| formula | symmetry | case | functional | remark | result | experimental value |
|---|---|---|---|---|---|---|
| Fe2Co2PdNi3 | Pmm2 | +1% biaxial strain in the (001) plane | PBEsol | - | maximum first-shell bond length around palladium 2.567 Å; out-of-plane strain normal to (001) -1.163 % | - |
| NaI | Fm3̄m | at 4 GPa | r2SCAN | - | cell volume per atom 28.6 Å³ per atom | NaI (Fm-3m) at ambient pressure: volume = 33.90 Å³/atom (diffraction) |
| rutile TiO2 | P42/mnm | - | r2SCAN | doubtful | effective mass of electrons 0.88 m_e | TiO2 (anatase, I41/amd): electron mass = 1 m_e (single crystal) |
| trigonal Mg₃As₂ | - | - | PET-OMat-S (machine-learned potential) | - | bulk modulus B 53 GPa | - |
| MoSSe | - | atomically thin sheet | PET-OMAD-S (machine-learned potential) | without LO-TO splitting | top zone-centre optical mode 429 1/cm | - |
| CrTi3HfN5 | I4mm | - | AM05 | - | net spin moment 0.24 μ_B/atom | - |
| RuCoNi | P2₁/m | +1.5% biaxial strain in (100), no Poisson relaxation | PBEsol | - | net spin moment 0.54 μ_B/atom | - |
| W4Se7Te | Cm | -2.4% biaxial strain in the (100) plane | PET-OMat-S+D3(BJ) (machine-learned potential) | - | strain energy E_s 16.00 meV per atom; ⟨σ_∥⟩ (tension positive) -5.414 GPa | - |
| MnZnSi2O6 | C2/c | - | PBE+U | - | highest spin moment of any atom 4.650 Bohr magnetons | - |
| HfS₂ | Pca2₁ | - | LDA | - | m_h* (harmonic average over directions) 0.358 m_e | - |
| Ru₃NiSi₄ | R3 | - | PET-OMat-S (machine-learned potential) | - | bulk modulus B 206 GPa | - |
| Pt₆Ge₂Si | P6̄2m | under uniaxial strain of +2% in the [11̄00] direction, other dimensions fixed | LDA | - | mean NN distance 2.463 Å; shortest Ge nearest-neighbour distance 2.438 Å; maximum first-shell bond length around germanium 2.756 Å | - |
| HfTiC2 | Pmmn | - | PBEsol | doubtful: it includes the strain energy of another functional's geometry | ΔE_f -0.91 eV per atom | - |
| CdMn3Te4 | P-3m1 | +1% uniaxial strain along [11-20] | PBE | not the ground state | calculated energy gap 0.00 eV | - |
| GeSb₂Se₂Te₂ | - | atomically thin sheet | PBE | - | average in-plane Young's modulus Y_2D 79.33 N/m | - |
| Na2LiScF6 | Fm-3m | - | PBEsol | - | cell volume per atom 12.4 Å³ per atom | - |